{"compound": "TiNiCu2", "space_group": "F-43m", "method": "EAM (force field)", "energy per atom referenced to the P4/nmm structure [meV per atom]": -4.74}
{"compound": "V3NP", "space_group": "I4/mcm, no. 140", "method": "PBEsol+DMFT", "computed bandgap energy [eV]": 0.0, "expt.": "V3NP (filled Re3B type, Cmcm): band gap = 0 eV (a metal, no gap)"}
{"compound": "Ba3ZnAs2O", "space_group": "P4/mmm, no. 123", "system": "under 0.5 GPa pressure", "method": "LDA", "remark": "doubtful: the gap is so narrow that the bands may be crossed or inverted", "computed bandgap energy [eV]": 0.1}
{"compound": "rutile MgF2", "space_group": "P42/mnm", "system": "+3% biaxial strain in the (110) plane", "method": "TM", "volume [Å3/atom]": 11, "expt.": "unstrained MgF2 (P42/mnm): volume = 10.87 Å³/atom (diffraction)"}
{"compound": "ordered In0.2Ga0.2Al0.6Sb", "space_group": "R3m, no. 160", "system": "biaxial ε_∥ = -1.5%, (0001) plane", "method": "rMS-RPBEl", "computed minimum vertical band gap [eV]": 0.402}
{"compound": "ScCd2Zn", "space_group": "Fm-3m, no. 225", "method": "PBEsol", "DOS near E_F (about ±0.2 eV) [states/eV per atom]": 0.354, "Fermi velocity averaged over the Fermi surface [10⁵ m/s]": 7.144, "Voigt–Reuss–Hill shear modulus [GPa]": 26.56, "Hill Young's modulus E_H [GPa]": 71.61, "c11 [GPa]": 92.99, "c12 [GPa]": 71.24}
{"compound": "FeRh4ZnSn2", "space_group": "P4/mmm, no. 123", "method": "rVV10", "remark": "not the ground state", "minimum optical phonon frequency ω_min at the Γ point (imaginary modes negative) [cm⁻¹]": 98.27}
{"compound": "Sc3S4", "space_group": "Cmmm, no. 65", "method": "r2SCAN", "a [Å]": 7.412, "b-axis length [Å]": 10.26, "lattice parameter c [Å]": 3.684, "mass density [g cm⁻³]": 3.120, "average nearest-neighbor distance [Å]": 2.574}
{"compound": "YSc2InC", "space_group": "P4/mmm", "method": "SevenNet-0 (machine-learned potential)", "minimum optical phonon frequency ω_min at the Γ point (imaginary modes negative) [cm⁻¹]": 70.28}
{"compound": "C6Br4O6Ru2", "space_group": "C2/m, no. 12", "system": "under 4 GPa pressure", "method": "r2SCAN+D3(BJ)-ATM", "volume [Å3/atom]": 16}
{"compound": "BaAg2C2O6", "space_group": "P-3, no. 147", "method": "r2SCAN", "remark": "doubtful", "directional harmonic mean hole mass ⟨1/m_h*⟩⁻¹ [m0]": 3.039}
{"compound": "UPt4Ag", "space_group": "F-43m", "method": "r2SCAN", "computed bandgap energy [eV]": 0.0}
{"compound": "C8H19AlCl2N2", "space_group": "P21", "method": "r2SCAN+D3(BJ)", "remark": "doubtful: the cell isn't fully relaxed", "volume [Å3/atom]": 9, "expt.": "volume = 9.81 Å³/atom (100 K, diffraction)"}
{"compound": "W5Ag3", "space_group": "Cmm2, no. 35", "method": "EAM (force field)", "remark": "without LO-TO splitting", "highest Γ-point phonon frequency [cm⁻¹]": 229}
{"compound": "In5NAs3Sb", "space_group": "R3m, no. 160", "method": "r2SCAN", "volume [Å3/atom]": 27}
{"compound": "RuCoPt2Al6", "space_group": "P3m1, no. 156", "method": "SevenNet-0 (machine-learned potential)", "heat of formation [eV atom⁻¹]": -0.8}
{"compound": "Sc5PtAg4", "space_group": "P4/mmm, no. 123", "method": "PBEsol", "Voigt–Reuss–Hill shear modulus [GPa]": 39.23, "Hill Young's modulus E_H [GPa]": 104.2, "c11 [GPa]": 141.0, "c12 [GPa]": 81.66, "c13 [GPa]": 82.49, "c33 [GPa]": 132.3}
{"compound": "Fe2YO", "space_group": "Imma, no. 74", "method": "r2SCAN", "DOS near E_F (about ±0.2 eV) [states/eV per atom]": 0.626, "spin polarization near E_F [%]": 23.54, "highest spin magnetic moment among all atomic sites [μ_B]": 2.178}
{"compound": "MgHg2SeTe2", "space_group": "Immm, no. 71", "method": "PBEsol", "heat of formation [eV atom⁻¹]": -0.3}
{"compound": "FeIr2Co", "space_group": "Pmmn", "system": "+2% biaxial strain in the (001) plane, other dimensions held", "method": "PBEsol", "remark": "doubtful", "DOS near E_F (about ±0.2 eV) [states/eV per atom]": 1.276, "E_strain [meV per atom]": 20.33}
{"compound": "V2Fe3Pt3", "space_group": "Pmmm", "method": "MGGAC", "remark": "doubtful", "magnetization M [μB per atom]": 0.5}
{"compound": "AgNiS2", "space_group": "P63/mmc", "system": "+1.5% biaxial strain in the (0001) plane", "method": "PBEsol+SOC", "DOS near E_F (about ±0.2 eV) [states/eV per atom]": 0.670}
{"compound": "Hf3ScBi2As2", "space_group": "P3m1", "method": "r2SCAN", "incompressibility [GPa]": 102}
{"compound": "Mg6SSeTe4", "space_group": "P3m1", "method": "PBEsol", "average electron effective mass [m0]": 0.23}